Computed values

xenotime-type scandium arsenate
functional: r2SCAN
volume: 11.5 A^3/atom

LiLa4NiO8 in Cmmm
functional: HSE06
computed VBM–CBM gap: 3.65 eV

monoclinic Rb4U3O8(AsO4)2 in P21/m
functional: HSE06
computed Eg^dir: 4.05 eV

monoclinic Cd3AsI3 in Pm, carriers: electrons
functional: PBEsol, with the gap widened to HSE06's
high-frequency dielectric constant with the band gap corrected to the HSE06 value: 5.3
ε_static (Eg widened to the HSE06 value): 8.8

tetragonal Ca4Sb2Te in I-42d
functional: r2SCAN+rVV10
computed VBM–CBM gap: 1.57 eV

trigonal LiMgAlF6 in P321
functional: r2SCAN+rVV10
formation enthalpy: -3.76 eV atom⁻¹

monoclinic Cu2ZnGeTeS3 in Cm
functional: r2SCAN+rVV10
formation enthalpy: -0.44 eV atom⁻¹

monoclinic Cu2FeO2(BO3) in P21/c
functional: r2SCAN+U
formation enthalpy: -1.57 eV atom⁻¹

Fe3(PO4)2·8H2O in C2/m
functional: r2SCAN+U+rVV10
computed Eg^dir: 3.28 eV

cubic V3Zn2N in P4132
functional: r2SCAN
elastic shear modulus: 136 GPa
modulus of elasticity: 336 GPa

orthorhombic Mg2ZnO3 in Immm
functional: derived from AFQMC on cohesion (with the RPA's size correction)
correlation contribution to E_coh: 1.57 eV atom⁻¹

rhombohedral TaFe in R-3m
functional: r2SCAN
elastic shear modulus: 99 GPa
modulus of elasticity: 253 GPa
experimental value: Ta0.5Fe0.5 (alloy, R-3m): Young's modulus = 271 GPa (nanoindentation)